| compound | symmetry | system | method | remark | result | measured |
|---|---|---|---|---|---|---|
| Co₃Ag₃Sb₄ | P1, No. 1 | - | r²SCAN+rVV10 | - | theoretical band gap 0.00 eV | - |
| Ge₃Si | P3m1, No. 156 | - | r2SCAN | - | cell volume per atom 22.0 Å3/atom | - |
| SrCaMoTe₄ | P1̄, No. 2 | - | r2SCAN | - | cell volume per atom 33.3 Å3/atom | - |
| MnSnVO₆ | P3̄1c, No. 163 | - | r²SCAN+U+rVV10 | - | cell volume per atom 11.5 Å3/atom | - |
| Ga₄Ge₃ | C2/c, No. 15 | - | r2SCAN | - | total magnetic moment per atom 0.00 μB per atom | - |
| Co2MnSiO6 | P2/c | - | r²SCAN+U | - | formation energy from the elements -1.96 eV per atom | - |
| Ti₃MnRu₂O | Fd3̄m, No. 227 | - | a learned potential, on a structure that the potential relaxed and DFT didn't | - | mean atomic volume of the structure optimised with a machine-learned potential and not with DFT 13.22 Å3/atom; E_f (MLIP energy and geometry, not DFT-relaxed) -1.028 eV per atom; energy relative to competing phases from a machine-learning potential, on a geometry optimized with the potential but not with DFT 205 meV per atom | - |
| NiSe | P4/nmm, No. 129 | - | r²SCAN+rVV10 | - | max. atomic moment 0.74 μ_B; μ0M 0.00 T; abs((N_↑ − N_↓)/(N_↑ + N_↓)) at EF 0.00 %; energy of the lowest non-ferromagnetic order relative to the ferromagnetic state -19 meV per magnetic atom | - |
| AgAu(OH)2 | Pnnm | - | r²SCAN+rVV10 | - | formation energy from the elements -0.53 eV per atom | - |
| LaTa2NbN6 | P-1 | - | r2SCAN | - | total magnetic moment per atom 0.00 μB per atom | - |
| VCu2Zn | Pmma | - | r2SCAN | - | density ρ 7.92 g cm⁻³; decomposition energy ΔEd (compound minus competing phases) 87 meV per atom; E_coh 3.46 eV per atom; Fermi-level density of states 0.42 per eV per atom | - |
| Ti₂VTeSe₄ | P1̄, No. 2 | - | r²SCAN+rVV10 | the magnetic order is undecided | total magnetic moment per atom 0.37 μB per atom | - |
| Na₂MgMn₂P₂H₂ | Cmce, No. 64 | - | r2SCAN | - | max. atomic moment 3.69 μ_B; μ0M 0.00 T; energy of the lowest non-ferromagnetic order relative to the ferromagnetic state -569.8 meV per magnetic atom | - |
| ZrSi₂S₆ | P2/m, No. 10 | - | r²SCAN+rVV10 | - | formation energy from the elements -1.08 eV per atom | - |
| Li₂Ti₅Se₈ | Cm, No. 8 | double counting: fixed, bands: r2scan, kelvin: 600 | r²SCAN+DMFT at 600 K with a fixed double counting | - | magnetic-ion share of the DMFT DOS at the gap edge where that share is smaller (0 if gapless or if a wide band sets the gap) 0.00 % | - |
| MgCdGe₂P₄ | Pc, No. 7 | - | HSE06, with r²SCAN's spin-orbit correction | - | theoretical absorber band gap in the cell 2.02 eV | - |
| Hf₃Co₄Pd₂In₃ | I4/mmm, No. 139 | - | r2SCAN | - | bulk modulus B 150 GPa | - |
| zinc-blende TlSb | - | - | r²SCAN+rVV10 | - | cell volume per atom 36.8 Å3/atom | TlSb (Pm-3m): volume = 28.76 Å³/atom (diffraction) |
| MgB₄ | Pnma, No. 62 | - | SCAN | - | theoretical band gap 0.42 eV | - |
| LiAgVO₄ | Imma, No. 74 | - | r2SCAN | - | bulk modulus B 94 GPa | - |
| ZrB₃ | P6/mmm, No. 191 | - | r2SCAN | - | theoretical band gap 0.00 eV | - |
| ZnTiN₂ | Cc, No. 9 | - | r2SCAN | - | bulk modulus B 171 GPa | - |
| ZnHfN | Ibam, No. 72 | - | r2SCAN | - | cell volume per atom 12.5 Å3/atom | - |
| Ti₅Mn₄Al | P4/m, No. 83 | - | r2SCAN | - | density ρ 5.70 g cm⁻³; E_coh 4.18 eV per atom; Fermi-level density of states 0.676 per eV per atom | - |
| Zr₂TiO₆ | C2/c, No. 15 | - | r2SCAN | - | formation energy from the elements -3.58 eV per atom | - |
| GaSiO₂(BO₃) | P1̄, No. 2 | - | r2SCAN | - | cell volume per atom 11.7 Å3/atom | - |
| Li₂Ti₂VN₅ | Cm, No. 8 | - | r2SCAN | - | formation energy from the elements -1.34 eV per atom | - |
| La₂PdAg₂Bi₄ | Cmcm, No. 63 | - | r²SCAN+rVV10 | - | formation energy from the elements -0.66 eV per atom | - |
| anatase TiO2 | I41/amd | - | r2SCAN | - | total magnetic moment per atom 0.00 μB per atom | - |
| CoAl2 | P-62m | - | r2SCAN | - | formation energy from the elements -0.33 eV per atom | - |
| BiB₂Se₆ | P1̄, No. 2 | - | r²SCAN+rVV10 | - | density ρ 5.53 g cm⁻³; decomposition energy ΔEd (compound minus competing phases) 141 meV per atom; E_coh 3.58 eV per atom | - |
| MgZn2Be2Te5 | Pc | - | r²SCAN+rVV10 | - | cell volume per atom 26.6 Å3/atom | - |